* PbFCl-type BaFI: PBEsol Hill-averaged shear modulus G_H 17.22 GPa, VRH-averaged elastic modulus E 44.15 GPa, elastic stiffness c11 60.95 GPa, elastic stiffness c12 25.40 GPa, elastic stiffness c13 27.23 GPa [lab value: C11 = 55.8 GPa (sound velocities)]
* tetragonal InBN2 (P-4m2), +0.5% biaxial strain in the (001) plane: PBEsol Hill-averaged shear modulus G_H 113.4 GPa, VRH-averaged elastic modulus E 289.2 GPa, elastic stiffness c11 387.1 GPa, elastic stiffness c12 72.50 GPa, elastic stiffness c13 153.2 GPa
* zinc blende ZnS: PBEsol Hill-averaged shear modulus G_H 34.54 GPa, VRH-averaged elastic modulus E 90.58 GPa, elastic stiffness c11 107.8 GPa, elastic stiffness c12 66.07 GPa, elastic stiffness c44 48.40 GPa [lab value: shear modulus = 31.5 GPa (sphalerite, 298 K), Young's modulus = 74.5 GPa (zinc blende), C11 = 104.62 GPa (β, single crystal), C12 = 65 GPa (cubic, single crystal), C44 = 44.8 GPa (zincblende)]
* A15 Nb3Sb: PBEsol Hill-averaged shear modulus G_H 89.94 GPa, VRH-averaged elastic modulus E 232.8 GPa, elastic stiffness c11 338.3 GPa, elastic stiffness c12 113.8 GPa, elastic stiffness c44 77.52 GPa, highest Γ-point phonon frequency of the simulation cell 250.1 cm^-1
* scheelite-type BaMoO4 (I41/a): PBEsol Hill-averaged shear modulus G_H 25.20 GPa, VRH-averaged elastic modulus E 66.75 GPa, elastic stiffness c11 97.38 GPa, elastic stiffness c12 57.59 GPa, elastic stiffness c13 45.35 GPa
* 4H-Ge (P63/mmc): PBEsol Hill-averaged shear modulus G_H 45.34 GPa, VRH-averaged elastic modulus E 110.3 GPa, elastic stiffness c11 129.2 GPa, elastic stiffness c12 35.29 GPa, elastic stiffness c13 28.30 GPa, elastic stiffness c33 142.2 GPa [lab value: Ge (Fd-3m): shear modulus = 55.3 GPa, Young's modulus = 138 GPa]
* GaAs: PBEsol Hill-averaged shear modulus G_H 43.06 GPa, VRH-averaged elastic modulus E 107.0 GPa, elastic stiffness c11 109.3 GPa, elastic stiffness c12 49.22 GPa, elastic stiffness c44 54.82 GPa [lab value: shear modulus = 46.6 GPa, Young's modulus = 117 GPa, C11 = 118.1 GPa (zincblende, single crystal, pure), C12 = 53.8 GPa (zinc blende, 300 K), C44 = 60.4 GPa]
* GaBAs2 (R3m): PBEsol Hill-averaged shear modulus G_H 64.42 GPa, VRH-averaged elastic modulus E 156.6 GPa, elastic stiffness c11 174.0 GPa, elastic stiffness c12 44.70 GPa, elastic stiffness c13 42.04 GPa